Simulation summary

When TaAlW2 in Fm-3m is calculated with DFT-PBEsol, the elastic stiffness c44 is 129.4 GPa and the ν (Hill average) is 0.389.
When AlPdTi in P63/mmc, No. 194 (+1% biaxial strain in the (0001) plane) is calculated with DFT-PBEsol, the theoretical band gap E_g is 0.00 eV.
We ran WC on Mg2Cd3Te5 in I-4m2 (+1.6% uniaxial strain along [100]) and found that its total energy per atom referenced to zero strain is 0.936 meV/atom and its tension-positive uniaxial stress is 0.539 GPa.
We ran PET-OMAD-S (machine-learned potential) on MgLiKS2 in I-4m2, No. 119 (remark: without LO-TO splitting) and found that its highest phonon wavenumber at q = 0 (without LO–TO splitting) is 418 cm⁻¹.
We ran DFT-r2SCAN on Cu2InSb2 in P-3m1 and found that its electronic density of states near the Fermi level (within about 0.2 eV) is 0.369 states/eV per atom, its orientationally averaged unscreened plasma frequency is 6.087 eV, its unscreened plasma energy in the basal plane is 6.475 eV, its Drude plasma energy ħω_p along the c axis is 5.226 eV, its directionally averaged resistivity–mean free path product is 13.47 10⁻¹⁶ Ω m² and its in-plane ρ_0 × λ (⊥ c) is 11.83 10⁻¹⁶ Ω m².
Experiment gives unstrained ZnP2 (P43212) a smallest direct gap of 2.46 eV (at an unstated temperature). We ran DFT (LDA) on α-zinc diphosphide in P43212, No. 96 (-0.75% uniaxial strain along [001]) and found that its theoretical minimum direct energy gap is 1.398 eV.
We ran DFT (LDA) on MgAgS2O6 in C2/m (remark: doubtful: it includes the strain energy of another functional's geometry) and found that its enthalpy of formation is -1.62 eV per atom.
We ran DFT-PBEsol on ordered In0.5Ga0.5Sb in P-4m2, No. 115 (+5.4% shear strain between [110] and [001]) and found that its frequency of the lowest Γ-point optical mode (negative values denote imaginary frequencies) is 33.91 cm⁻¹.
When InTlAg2I4 in P2/m, No. 10 is calculated with DFT-r2SCAN, the volume per atom is 34.9 Å³ per atom.
We ran DFT-r2SCAN on RhRuP in F-43m, No. 216 and found that its λ_e-ph is 0.560 and its electronic mean free path ℓ at room temperature is 5.165 nm.
When CuHg2InSe4 in I-4 (+1% biaxial strain in the (001) plane) is calculated with vdW-DF-C09, the frequency of the lowest Γ-point optical mode (negative values denote imaginary frequencies) is 20.01 cm⁻¹.
We ran rev-vdW-DF2 on Ca5SeS3Te in Cm, No. 8 (remark: doubtful) and found that its m_e* is 0.40 m₀.
Experimentally, MoCo2B4 (Immm) has a volume of 8.34 Å³/atom (diffraction). When MoCo2B4 in Immm is calculated with PET-OMat-S (machine-learned potential), the volume per atom is 8.2 Å³ per atom.
We ran SevenNet-0 (machine-learned potential) on Mg2SrP2O8 in R-3, No. 148 and found that its volume per atom is 11.8 Å³ per atom.
We ran WC on Ge2Sn4SiC in Amm2, No. 38 (+0.8% uniaxial strain along [100]) and found that its electronic density of states near the Fermi level (within about 0.2 eV) is 0.212 states/eV per atom.
When Cs2KYCl6 in Fm-3m (on the lattice of Cs2KScCl6) is calculated with DFT-PBEsol, the frequency of the lowest Γ-point optical mode (negative values denote imaginary frequencies) is -52.28 cm⁻¹, the average high-frequency dielectric constant is 2.794, the polarization-averaged long-wavelength refractive index is 1.671 and the birefringence Δn (n_e − n_o) is 0.000.